With r²SCAN, we obtain for Zr6NbAu in I4/mmm, No. 139 a modulus of rigidity (G) of 35.3 GPa, a Young's modulus of 95.5 GPa, a Poisson's coefficient ν of 0.35, a ρ of 8.10 g/cm3, a bulk modulus of 108 GPa and a universal anisotropic index of 0.81.

With r²SCAN, we obtain for HfZr2Rh in P4/mmm, No. 123 an ε″ (interband, 0.5 eV) of 87, an ε″ (interband, 0.75 eV) of 61, an ε″ (interband, 1 eV) of 39, an ε″ (interband, 1.25 eV) of 30, an ε″ (interband, 1.5 eV) of 28 and an ε″ (interband, 2 eV) of 28.

Calculations on TiMoAuAl in Pmmm, No. 47 with r²SCAN yield a 44 component of the elastic stiffness tensor in Voigt notation of 106 GPa, a 55 component of the elastic stiffness tensor in Voigt notation of 107 GPa and a 66 component of the elastic stiffness tensor in Voigt notation of 64.8 GPa.

Calculations on TiWC in P21/c, No. 14 with r²SCAN yield an ε″ (interband, 3 eV) of 19 and an ε″ (interband, 5 eV) of 14.

With r2SCAN+U, we obtain for CaMnO2 in R-3m a mh* (ab plane) of 6.1 m₀ and a mh* along c of 7.2 m₀.

With r²SCAN, we obtain for BaZnGa in Imm2 an average Bader volume of Ba of 28.0 Å^3, an average Bader volume of Zn of 24.1 Å^3 and an average Bader volume of Ga of 26.8 Å^3.

With HSE06, we obtain for NaMnO2 in Pmmn, No. 59 a magnitude of the largest Mn magnetic moment within atomic spheres of 3.31 Bohr magnetons. In experiments on NaMnO2 (C2/m), the ordered moment is 2.92 μB (for Mn, neutron powder diffraction).

With r²SCAN, we obtain for Ca3AgGe3 in C2/m, No. 12 a 450 nm reflectance of 49 %, a 550 nm reflectance of 43 %, a 633 nm reflectance of 41 % and a 650 nm reflectance of 40 %.

With HSE06, we obtain for Ba3Bi2Sb4 in C2/m, No. 12 a theoretical energy band gap of 0.00 eV.

Calculations on CaNpTiO6 in P-31c, No. 163 with r²SCAN yield a mh* along c of 39 m₀.

Calculations on Sr3Ga11 in Immm, No. 71 with r²SCAN yield a plasma frequency of 4.67 eV, a vF,rms of 7.26 ×10⁵ m/s, a product of resistivity and mean free path of 17.8 ×10⁻¹⁶ Ω m², a smallest principal plasma frequency of 4.04 eV, a maximum plasma energy ħω_p of 5.12 eV and a product of resistivity and electron mean free path along the most favourable axis of 16.1 ×10⁻¹⁶ Ω m².

Calculations on the 121Sb Mössbauer spectrum of CoZnSb in Pnma, No. 62 with r²SCAN yield a Sb Mössbauer isomer shift with respect to InSb of 1.38 mm/s, a signed quadrupole coupling constant (QCC) of Sb of 3.39 mm/s, a Vzz at the Sb nucleus of -7.74 ×10²¹ V/m² and a ηQ(Sb) of 0.67.

With r2SCAN+rVV10, we obtain for WNCl3 in P-1, No. 2 an average net Bader charge per W atom of 2.52 e, an average net Bader charge per N atom of -1.06 e and an average net Bader charge per Cl atom of -0.48 e.

With r²SCAN, we obtain for Au2AlSn in P21/m a partial DOS of Au 5d states at EF per eV and Au atom of 0.073, a partial DOS of Al 3p states at EF per eV and Al atom of 0.30, a partial DOS of Sn 5s states at EF per eV and Sn atom of 0.12 and a partial DOS of Sn 5p states at EF per eV and Sn atom of 0.35.

Calculations on ThWB4 in Cmmm, No. 65 with r²SCAN yield a partial DOS of Th 6d states at EF per eV and Th atom of 0.28, a partial DOS of Th 5f states at EF per eV and Th atom of 0.29, a partial DOS of W 5d states at EF per eV and W atom of 0.99 and a partial DOS of B 2p states at EF per eV and B atom of 0.083.

With r²SCAN, we obtain for La3CuAu2 in Cmmm, No. 65 a 5d-projected electron count per La site in the occupied bands of 2.2, a centroid of the occupied La 5d PDOS (EF = 0) of -2.19 eV, a 4f-projected electron count per La site in the occupied bands of 0.2, a centroid of the occupied La 4f PDOS (EF = 0) of -1.82 eV, a 3d-projected electron count per Cu site in the occupied bands of 9.7 and a centroid of the occupied Cu 3d PDOS (EF = 0) of -2.89 eV.

Calculations on SrFeIrO6 in P312 with r2SCAN+U yield an average net Bader charge per Sr atom of 1.71 e, an average net Bader charge per Fe atom of 1.96 e, an average net Bader charge per Ir atom of 2.31 e and an average net Bader charge per O atom of -1.00 e.

Calculations on Rb2NpBr4F2 in C2/m with r2SCAN+U yield a Vzz at the Rb nucleus of 1.98 ×10²¹ V/m², a ηQ(Rb) of 0.60, a Rb NQCC (absolute value) of 6.38 MHz, a highest ν_NQR(Rb) of 3.37 MHz, a Vzz at the Br nucleus of 11.6 ×10²¹ V/m² and a ηQ(Br) of 0.65.

With r²SCAN, we obtain for SrY2Ni9 in R-3m, No. 166 a plasma frequency of 2.84 eV, a vF,rms of 2.46 ×10⁵ m/s, a product of resistivity and mean free path of 16.3 ×10⁻¹⁶ Ω m², a smallest principal plasma frequency of 2.39 eV, a maximum plasma energy ħω_p of 3.04 eV and a product of resistivity and electron mean free path along the most favourable axis of 14.8 ×10⁻¹⁶ Ω m².

Calculations on RbTl4F12 in Im-3m with r²SCAN yield a density of electronic states at εF of 0.066 per eV per atom.

Calculations on Sc3Ga4 in Immm, No. 71 with r²SCAN yield an average Bader volume of Sc of 12.7 Å^3 and an average Bader volume of Ga of 23.1 Å^3.

Calculations on Rb2NaZn2H5C4O14 in P21/c, No. 14 with r2SCAN+rVV10 yield an effective mass of electrons at an angle of 5° to the normal of the (100) plane of 0.60 m₀, a conduction-band effective mass at 5° from the c axis of 0.68 m₀ and an electron effective mass along the b axis of 0.73 m₀.

Calculations on olivine-type Mg2SiS4 in Pnma with r²SCAN yield a m*_DOS (electrons) of 0.54 m₀, a 300 K effective density of conduction-band states NC of 1e+19 cm^-3, a ΔE to next CB of 0.56 eV, a hole effective mass of 1.1 m₀, a valence-band density-of-states effective mass of 1.1 m₀ and a valence-band effective DOS at 300 K of 3e+19 cm^-3.

Calculations on MoRh5Ga4 in P4/mmm, No. 123 with r²SCAN yield a plasma frequency of 4.51 eV, a vF,rms of 5.01 ×10⁵ m/s, a product of resistivity and mean free path of 14.8 ×10⁻¹⁶ Ω m², a smallest principal plasma frequency of 4.23 eV, a maximum plasma energy ħω_p of 4.64 eV and a product of resistivity and electron mean free path along the most favourable axis of 14.4 ×10⁻¹⁶ Ω m².

Calculations on CaYMn2O6 in Pmn21, No. 31 with r2SCAN+U yield a ρλ along the worst axis of 45.4 ×10⁻¹⁶ Ω m² and a current spin polarization of 100 %.

Calculations on SrCuGaSi2 in I-4m2, No. 119 with r²SCAN yield a Vzz at the Si nucleus of -2.89 ×10²¹ V/m² and a ηQ(Si) of 0.10.

Calculations on TlYSn2Br8 in P2/m, No. 10 with r2SCAN+rVV10 yield an E_form of -1.23 eV/atom.

With r²SCAN, we obtain for Sr2IrZn6 in P-3m1, No. 164 an ε″ (interband, 0.5 eV) of 103, an ε″ (interband, 0.75 eV) of 68, an ε″ (interband, 1 eV) of 39, an ε″ (interband, 1.25 eV) of 29, an ε″ (interband, 1.5 eV) of 22 and an ε″ (interband, 2 eV) of 17.

Calculations on Ni2PtSn in P4/mmm, No. 123 with r²SCAN yield a density of electronic states at εF of 0.36 per eV per atom.

Calculations on CaAu5Zn in I-4m2, No. 119 with r²SCAN yield a color coordinate L* of 87, an a* of -2, a CIE b* of 12 and a C*ab of 12.

With r²SCAN, we obtain for Ni2Pt3Ga3 in P63/mcm a density of electronic states at εF of 0.38 per eV per atom.

Calculations on KMgHgCl5 in C2/c, No. 15 with r2SCAN+rVV10 yield an average Bader volume of K of 21.8 Å^3, an average Bader volume of Mg of 5.6 Å^3, an average Bader volume of Hg of 24.6 Å^3 and an average Bader volume of Cl of 32.0 Å^3.